Calculated properties

ordered Mg0.25Cd0.75Se (C2/m, #12)
functional: PET-OMat-S (machine-learned potential)
cell volume per atom: 23 Å^3/atom

yttrium sulfide (P-3m1, #164)
functional: LDA
cell volume per atom: 22 Å^3/atom
measured: Y2S3 (P21/m): volume 23.57 Å³/atom (293 K, diffraction)

Zr2AuAg (P4mm, #99)
functional: r²SCAN
cell volume per atom: 20 Å^3/atom

SnSbSe3 (R-3, #148)
functional: rVV10
cell volume per atom: 29 Å^3/atom

Ba3Be2As4 (C2/m, #12)
functional: PET-MAD-S 1.6 (machine-learned potential)
cell volume per atom: 27 Å^3/atom

PdSi2 (Pnnm)
functional: r2SCAN+rVV10
cell volume per atom: 16 Å^3/atom

LaYCu2 (Fm-3m, #225)
functional: r2SCAN+SOC
cell volume per atom: 23 Å^3/atom

GaBP2 (P-4m2, #115), uniaxial [001] strain of +1%
functional: GGA-PBEsol
cell volume per atom: 16 Å^3/atom

LiCaBi (P63mc)
functional: GGA-PBEsol
cell volume per atom: 31 Å^3/atom

PNO (P32, #145)
functional: PBEsol+D3
cell volume per atom: 11 Å^3/atom

In3Ga3SSe5 (Cm, #8)
functional: rVV10
cell volume per atom: 28 Å^3/atom

1T-titanium diselenide (P-3m1, #164)
functional: r2SCAN+D3(BJ)
cell volume per atom: 22 Å^3/atom
measured: volume 21.60 Å³/atom (diffraction)